Calculations on AlInGa2O6 (P-3m1) with DFT-PBE yield a cell volume per atom of 11.1 A^3/atom.
With MACE-MPA-0 (machine-learned potential), we obtain for O substituting for N (next to 6 Ti) in Ti3InN4 (Pm-3m) (1 in 16) a ΔE_sub of -1.90 eV.
With PBE+D3(BJ), we obtain for Na6SO5 (P3) (remark: doubtful: it includes the strain energy of another functional's geometry) a mixing enthalpy with respect to P-62m NaO and P-62m NaS of 3.271 meV atom⁻¹.
With DFT-PBE, we obtain for the ordered PbS0.5Te0.5 (010) surface (C2/m) (4.4 Å film) an ionisation energy of 4.77 eV.
With MACE-MPA-0 (machine-learned potential), we obtain for IrCoGe2 (P21) a bulk modulus K of 123 GPa.
With HSE03, we obtain for the Al3PAs2 (11-20) surface (P3m1) (9.9 Å film) an ionisation energy of 5.81 eV.
With PET-OMat-S (machine-learned potential), we obtain for Co2NiRuSi8 (I4/mmm) a cell volume per atom of 13.6 A^3/atom.
With HSE06@PBE, we obtain for the MgGeN2 (11-20) surface (P3m1) (6.4 Å film) a theoretical lowest direct bandgap of 2.332 eV. In the lab, MgGeN2 (Pna21) shows a band gap of 4.28 eV (film, optical transmittance).
Calculations on a (001) thin film of TiGe2 (about 11 Å thick) with DFT-PBEsol yield a mean density of states in a window of roughly ±0.2 eV centred on EF of 0.714 states/eV per atom.
Calculations on the (100) surface of ZrTiGe2Si2 (C2) (6.6 Å film) with DFT-PBEsol yield a mean density of states in a window of roughly ±0.2 eV centred on EF of 0.578 states/eV per atom.
Calculations on an ultrathin sheet of CrPSe4 (C2/m) (1 layer) with DFT (LDA) yield a highest spin magnetic moment among all atomic sites of 3.050 μ_B.
Calculations on Ag3Sb (Pmmn) with DFT-PBEsol yield a theoretical energy gap of 0.00 eV. In experiments on Ag3Sb (phase not stated), the band gap is 0 eV (metallic, no gap).
Calculations on Ag substituting for Au (13-fold site) in Au5Cd8 (I-43m) (1 in 10) with PET-OMAD-S (machine-learned potential) yield a ΔE_sub of 0.14 eV.
With DFT-PBEsol, we obtain for the (110) surface of B2 CoFe (Pm-3m) (8.0 Å film) a nearest-neighbor distance averaged over all atoms of 2.381 Å, a film thickness t from the outermost nuclear positions of 5.983 Å and a separation of the closest pair of atoms of 2.332 Å.
Calculations on Ru2TaNbO8 (Immm) with DFT-PBE yield a cell volume per atom of 11.5 A^3/atom.
Calculations on neutral V_Te (site 4 of 4) in ordered W0.5Mo0.5Te2 (P21/m) (24-atom cell) with PBE+D3(BJ) yield a mean density of states in a window of roughly ±0.4 eV centred on EF of 0.353 states/eV per atom.
Calculations on Rh2O3(II)-type In2O3 with DFT-PBE yield a lattice parameter a of 8.086 Å, a b of 5.593 Å, a cell parameter along the c axis of 5.685 Å, a mass density of 7.172 g/cm³, a nearest-neighbor distance averaged over all atoms of 2.171 Å and a separation of the closest pair of atoms of 2.165 Å. Measurements on it find a = 7.929, b = 5.482, c = 5.59 Å (powder, on the paper's own axes). Measurements on In2O3 (phase not stated) find a density of 7.179 g/cm³ (cubic).
With HSE06@PBE, we obtain for YLuCl6 (C2) a theoretical lowest direct bandgap of 6.311 eV.
Calculations on As_Ge in GeSi6C (Pm) (1 in 4) with PET-MAD-S 1.6 (machine-learned potential) yield a ΔE_sub of 0.15 eV.
With DFT (LDA), we obtain for neutral V_Te (next to 3 Ta) in ordered Ta0.5Nb0.5Te2 (P-6m2) (24-atom cell) (remark: doubtful) a mean density of states in a window of roughly ±0.4 eV centred on EF of 0.753 states/eV per atom.
With PET-MAD-S 1.6+D3(BJ) (machine-learned potential), we obtain for CsRb3PbCl6 (R-3c) a formation energy from the elements of -2.09 eV/atom.
With HSE06@PBE, we obtain for an ultrathin sheet of SnSSe (C2/m) (3 layers) a theoretical energy gap of 1.56 eV. Measurements on SnSSe (alloy, P-3m1) find a band gap of 1.59 eV (nanostructure, diffuse reflectance).
With DFT-PBEsol, we obtain for a (001) thin film of LiBr (about 14 Å thick, with Na for the outermost Li) a theoretical lowest direct bandgap of 4.693 eV.
Calculations on Cu_Na in KNa2BN2 (I4/mmm) (1 in 10) with DFT (LDA) (remark: doubtful: it includes the strain energy of another functional's geometry) yield a ΔE_sub of 1.24 eV.